{"formula": "AgIn4AlSe8", "sg": "P2", "xc": "r2SCAN+rVV10", "total magnetic moment per atom [μB/atom]": 0.00}
{"formula": "Pd4Si", "sg": "Cmmm", "case": "slab: large", "xc": "RPBE", "remark": "+0.97 eV and +0.44 eV on other faces", "oxygen adsorption energy calculated with the RPBE functional [eV]": 1.16}
{"formula": "B6P (boron subphosphide)", "sg": "R-3m", "lab value": "bulk modulus 192 GPa (rhombohedral, alpha-boron related, powder, 300 K, synchrotron X-ray diffraction in diamond anvil cell)", "xc": "r2SCAN+rVV10", "K0 [GPa]": 209}
{"formula": "Ag3Zn", "sg": "Cmce", "xc": "DFT (r2SCAN)", "total magnetic moment per atom [μB/atom]": 0.00}
{"formula": "EuY2O4", "sg": "Fd-3m", "xc": "r2SCAN+rVV10", "K0 [GPa]": 122}
{"formula": "Cu7Ag", "sg": "Pmmm", "xc": "DFT (r2SCAN)", "modulus of elasticity in shear [GPa]": 46, "Young's modulus E [GPa]": 125}
{"formula": "Li2BaAu3", "sg": "Cmcm", "xc": "DFT (PBEsol)", "ρ_calc [g/cm³]": 9.57, "energy relative to the most stable decomposition products [meV per atom]": 22, "density of states at the Fermi level [per eV per atom]": 0.33}
{"formula": "AgSn11O24", "sg": "P2/m", "xc": "DFT (r2SCAN)", "calculated band gap Eg [eV]": 0.19}
{"formula": "TiMo3Sb4O4F36", "sg": "P1", "xc": "hybrid DFT (HSE06)", "calculated direct band gap [eV]": 4.31}
{"formula": "Sc6TcPd5 (021) surface", "sg": "Cmmm", "xc": "DFT (r2SCAN)", "surface energy per unit area [J m⁻²]": 1.56}
{"formula": "SrPbBr2F2", "sg": "P4mm", "xc": "hybrid DFT (HSE06)", "formation energy [eV atom⁻¹]": -2.48}
{"formula": "RbPrCdTe3", "sg": "Cmcm", "xc": "DFT (r2SCAN)", "electronic dielectric permittivity εel (r2SCAN meta-GGA)": 6.27}
{"formula": "YAl2 (yttrium dialuminide)", "sg": "I41/amd", "case": "(105)-oriented surface", "xc": "DFT (r2SCAN)", "work function φ [eV]": 4.15}
{"formula": "FeTa2S6", "sg": "P1", "xc": "r2SCAN+U+rVV10", "total magnetic moment per atom [μB/atom]": 0.00}
{"formula": "Ba5(PO4)3Cl (barium chloride phosphate)", "sg": "P63/m", "xc": "PBEsol ΔSCF, scaled to measurement", "estimated position of the lowest-energy 4f–5d absorption of trivalent cerium [eV]": 3.78}
{"formula": "SrRhSb", "sg": "Pnma", "xc": "r2SCAN+rVV10", "modulus of elasticity in shear [GPa]": 35, "Young's modulus E [GPa]": 91}
{"formula": "Ag2ZnSiTe4", "sg": "I-4", "case": "temperature: 300, carriers: electrons, doping: 19", "xc": "strained cells' stresses (r2SCAN+rVV10)", "longitudinal elastic constant cl (input to AMSET) [GPa]": 73}
{"formula": "CdAlAsS", "sg": "R3m", "xc": "hybrid DFT (HSE06)", "calculated band gap Eg [eV]": 2.19}
{"formula": "BaLa2ZnO5", "sg": "I4/mcm", "case": "(111) surface", "xc": "r2SCAN+rVV10", "surface energy per unit area [J m⁻²]": 1.21}
{"formula": "CaAu6Ge2", "sg": "P6/mmm", "xc": "DFT (r2SCAN)", "formation energy [eV atom⁻¹]": -0.14}
{"formula": "ScZr2N3", "sg": "Immm", "xc": "DFT (PBEsol)", "K0 [GPa]": 252}
{"formula": "HfZrO", "sg": "P21/c", "case": "(011) surface", "xc": "RPBE", "remark": "on (011), next to Hf and Zr", "final-state energy EFS for NH3 dissociation (adjacent fragments, RPBE) [eV]": -2.10}
{"formula": "Ti2NbSi", "sg": "Cmcm", "xc": "DFT (r2SCAN)", "ρ_calc [g/cm³]": 5.52, "energy relative to the most stable decomposition products [meV per atom]": 26, "cohesive energy per atom [eV atom⁻¹]": 5.63, "density of states at the Fermi level [per eV per atom]": 0.66}
{"formula": "Be2Pb2AsP3", "sg": "C2", "case": "start: r²SCAN", "xc": "G₀W₀@r2SCAN", "lowest direct r2SCAN+G0W0 bandgap [eV]": 0.79, "offset of the smallest direct gap above the band gap in G0W0 starting from r2SCAN [eV]": 0.17}